Computed values

We ran DFT (PBE) on L10 NiFe (space group P4/mmm) (+0.75% uniaxial strain along [001]) and found that its cell volume per atom is 11 Å^3/atom. As measured, unstrained NiFe (P4/mmm) has a volume of 11.49 Å³/atom (diffraction).

We ran DFT (PBEsol) on cubic Ca3Pb (space group Pm-3m) (+0.8% uniaxial strain along [001]) and found that its density is 4.351 g cm⁻³, its avg. NN distance rNN is 3.524 Å, its shortest Pb–X distance (X in the first shell) is 3.524 Å, its distance from lead to the furthest atom in its first coordination sphere is 3.541 Å and its average Poisson strain is -0.186 %.